{"formula": "magnesium bromide", "sg": "C2/m", "xc": "GW (G₀W₀@PBE)", "calculated band gap [eV]": 6.6, "lab value": "MgBr2 (P-3m1): band gap 8.2 eV"}
{"formula": "RuIrGeSi", "sg": "P4mm", "case": "(110) surface, 10.3 Å film", "xc": "r²SCAN", "calculated band gap [eV]": 0.0}
{"formula": "half-Heusler ZrNiSn", "sg": "F-43m", "xc": "PBE0", "calculated band gap [eV]": 1.2, "lab value": "band gap 0.5 eV (half-Heusler, single crystal, angle-resolved photoemission spectroscopy)"}
{"formula": "diamond cubic silicon", "sg": "Fd-3m", "case": "(1 1 1)-oriented surface, H-capped slab of thickness 9.5 Å", "xc": "GLLB-SC", "calculated band gap [eV]": 1.9, "lab value": "bulk Si (adamantine, Fd-3m): band gap 1.12 eV (300 K)"}
{"formula": "ordered CsBr0.5Cl0.5", "sg": "R-3m", "case": "(11-20)-oriented surface, film thickness 10.0 Å", "xc": "HSE06@PBE", "calculated band gap [eV]": 5.1}
{"formula": "SnGe2Te3", "sg": "Cm", "case": "(0 1 0)-oriented surface, film thickness 6.4 Å", "xc": "HSE03", "calculated band gap [eV]": 0.7}
{"formula": "Ti3AlCrN5", "sg": "Cm", "xc": "r²SCAN", "calculated band gap [eV]": 0.0}
{"formula": "InSb3Se3S3", "case": "freestanding sheet", "xc": "HSEsol", "calculated band gap [eV]": 1.2}
{"formula": "ordered Hf0.75Zr0.25N", "sg": "Pm-3m", "xc": "MS2", "calculated band gap [eV]": 0.0}
{"formula": "lead fluoride", "sg": "P41212", "case": "(0 0 1)-oriented surface, film thickness 6.0 Å", "xc": "HSE06@PBE", "calculated band gap [eV]": 5.4, "lab value": "bulk PbF2 (phase not stated): band gap 5.8 eV (300 K)"}
{"formula": "InGa2AlO6", "sg": "R3", "xc": "vdW-DF-cx", "calculated band gap [eV]": 2.6}
{"formula": "brookite TiO2", "sg": "Pbca", "case": "(010) surface, 13.9 Å film", "xc": "HSEsol", "calculated band gap [eV]": 3.7, "lab value": "bulk TiO2 (brookite, Pbca): band gap 3.2 eV (direct)"}
{"formula": "ScCd3", "sg": "P63/mmc", "xc": "optB86b-vdW", "calculated band gap [eV]": 0.0}
{"formula": "Hf2SSe2Te", "sg": "Pm", "xc": "PBE+rVV10L", "calculated band gap [eV]": 0.0}
{"formula": "SnGe3SSe3", "sg": "Pm", "xc": "HSE", "calculated band gap [eV]": 1.4}
{"formula": "CoCuSi2", "sg": "Pmn21", "case": "(100) surface, 6.8 Å film", "xc": "DFT-LDA", "calculated band gap [eV]": 0.0}